DFT (PBEsol) predicts that Ti$_2$Br$_5$Cl in Amm2, orthorhombic (using the Zr$_2$Br$_5$Cl cell parameters) has a mean density of states in a window of roughly ±0.2 eV centred on E$_F$ of 1.047 states/eV per atom, an electron spin polarization in an energy window around E$_F$ of 84.48 % and a maximum spin magnetic moment on a single atom of 0.529 μ_B. HSE06 hybrid DFT gives HfGeO$_4$ in Cmmm, orthorhombic (-2.4% (100) biaxial strain) a longest O–neighbour distance in the first coordination sphere of 2.041 Å and a perpendicular strain ε$_⊥$ along the (100) normal of 1.235 %. HSE06 hybrid DFT gives TlHF2 in R-3m (remark: without LO-TO splitting) a maximum zone-center phonon frequency (no LO-TO splitting) of 1335 cm-1. r2SCAN meta-GGA predicts that HgZnSSe in P2/m, monoclinic has a mean density of states in a window of roughly ±0.2 eV centred on E$_F$ of 0.269 states/eV per atom. HSE06+D3(BJ) gives C34H22S4 in C2/m (remark: doubtful: the cell may not be fully relaxed) an effective mass of electrons of 1.79 m0. r2SCAN+rVV10 predicts that NbP2 in C2/m (-3% biaxial strain in the (010) plane) has an E$_{strained}$ − E$_{unstrained}$ of 38.24 meV atom⁻¹ and an average in-plane stress (tensile positive) of -12.88 GPa. LDA+U gives manganese selenide (MnSe) in P$\bar{3}$m1, trigonal a calculated min. direct gap of 1.795 eV. As measured, MnSe (F-43m) has a band gap of 3.4 eV (film). r2SCAN meta-GGA predicts that AsNiO3 in Pnma (remark: not the ground state; doubtful: the cells may be in different spin or electronic states, so their differences needn't come from the stated change) has a ΔE$_f$ of -1.13 eV atom⁻¹. r2SCAN meta-GGA predicts that intermetallic WIrNi$_2$ in I4/mmm, tetragonal has a ΔE$_f$ of -0.08 eV atom⁻¹. PBEsol+DMFT gives intermetallic V$_2$FePd$_5$ in P$\bar{4}$m2, tetragonal a max. long-lived d moment (PM state) of 2.024 μ_B and a maximum short-time (τ = 0) d-shell moment of 2.486 μ_B. r2SCAN+rVV10 predicts that BAl$_5$N$_5$Sb in P3m1, trigonal has a mean density of states in a window of roughly ±0.4 eV centred on E$_F$ of 0.109 states/eV per atom. MACE-MPA-0 (machine-learned potential) predicts that NbTaTi2O8 in C222 has an average volume per atom of 12.5 Å³ per atom. PET-OMat-S (machine-learned potential) gives intermetallic Ni$_3$Cu$_2$Al in C2/m, monoclinic a ΔE$_f$ of -0.24 eV atom⁻¹. r2SCAN meta-GGA predicts that palmierite-type Ba$_3$Nb$_2$O$_8$ has an average volume per atom of 17.4 Å³ per atom. As measured, Ba3Nb2O8 (R-3m) has a volume of 17.29 Å³/atom (diffraction). r2SCAN0 gives Cd$_5$Be$_3$S$_7$Te in Cm, monoclinic ([010] axis strained uniaxially by -3%) a calculated energy gap of 3.11 eV. MS-B86bl gives Cu$_2$SiTe$_3$ in Imm2, orthorhombic a ΔE$_f$ of -0.05 eV atom⁻¹. MACE-MPA-0 (machine-learned potential) predicts that Sr2CaHf3O9 in Pm has an incompressibility of 158 GPa. r2SCAN meta-GGA gives intermetallic Sc$_5$RhPd$_4$ in P4/mmm, tetragonal a ΔE$_f$ of -0.96 eV atom⁻¹. DFT-LDA predicts that Na2O8IBr in I-4m2 has a calculated energy gap of 2.22 eV. r2SCAN meta-GGA gives thallium gallium telluride (TlGaTe$_2$) in I4/mcm, tetragonal an average volume per atom of 31.8 Å³ per atom. Measurements on it find a volume of 30.48 Å³/atom (diffraction). r2SCAN meta-GGA gives Cd$_3$HgS$_2$Te$_2$ in Pmm2, orthorhombic a calculated min. direct gap of 0.545 eV. HSE06 hybrid DFT predicts that SbS in P$\bar{3}$m1, trigonal (using the BiS cell parameters) has a calculated energy gap of 0.00 eV. AM05 gives Cs$_2$CrClBr$_5$ in I4mm, tetragonal (+1.2% (001) biaxial strain) a mean density of states in a window of roughly ±0.2 eV centred on E$_F$ of 1.050 states/eV per atom, an electron spin polarization in an energy window around E$_F$ of 73.53 % and a maximum spin magnetic moment on a single atom of 2.417 μ_B. r2SCAN meta-GGA predicts that intermetallic Sc$_4$Pd$_2$AgIn in R$\bar{3}$m, rhombohedral has a mean density of states in a window of roughly ±0.2 eV centred on E$_F$ of 0.628 states/eV per atom.